First-principles data

At the DFT (PBEsol) level, Ti$_{3}$W$_{3}$Ru$_{7}$ (R3m, rhombohedral) (-1.2% equibiaxial strain in (0001)) shows a density of electronic states g(E) within roughly 0.4 eV on either side of the Fermi level of 1.171 states/eV per atom, an E(ε) − E(0) of 6.519 meV atom⁻¹ and an avg. in-plane stress (+ = tension) of -5.731 GPa.
In the lab, NbN (Fm-3m) shows a Debye temperature of 363 K (calorimetric, heat capacity). In the lab, NbN (hexagonal epsilon-NbN, P63/mmc) shows a longitudinal speed of sound of 8.77 km/s (ceramic, 300 K, ultrasonic interferometry) and a transverse speed of sound of 4.91 km/s (ceramic, 300 K, ultrasonic interferometry). At the PET-MAD-S 1.6 (machine-learned potential) level, NbN (Fm-3m) shows a polycrystalline longitudinal sound velocity of 6.539 km s⁻¹, a v$_{t}$ (polycrystal) of 3.025 km s⁻¹ and a Debye temperature Θ$_{D}$ from the average sound velocity of 459.1 K.
According to PBE+D3(BJ), Li$_{2}$CdPb (F$\bar{4}$3m, cubic) (remark: doubtful) has a mean magnitude of the group velocity on the Fermi surface of 7.401 10⁵ m/s.
At the r2SCAN meta-GGA level, Si$_{9}$Ge$_{3}$N$_{16}$ (P1, triclinic) (-1.5% equibiaxial strain in (100)) shows a static k value of 8.0.
According to DFT (PBE), PtZnGa$_{2}$ (P$\bar{3}$m1, trigonal) has a calculated density of 9.135 g/cm^3, a mean nearest-neighbour distance of 2.589 Å, an a of 4.033 Å, a length of lattice vector c of 5.161 Å and a mean distance between the gallium site and the 6 closest atoms of 2.665 Å.
In the lab, Ga0.5In0.5P (alloy, F-43m) at ambient pressure shows a band gap of 1.98 eV. According to GW (G0W0@PBE), InGaP$_{2}$ (P3m1, trigonal) (at p = 6 GPa) has a calculated E$_{g}$ (direct) of 1.762 eV.
According to r2SCAN+rVV10, WMoS$_{3}$Se (Cm, monoclinic) (remark: doubtful: it includes the strain energy of another functional's geometry) has a formation energy from the elements of -0.92 eV/atom.
At the r2SCAN meta-GGA level, GeSi5N8 (Pm) (-2.4% biaxial strain in the (100) plane) shows an E(ε) − E(0) of 19.49 meV atom⁻¹ and an avg. in-plane stress (+ = tension) of -12.45 GPa.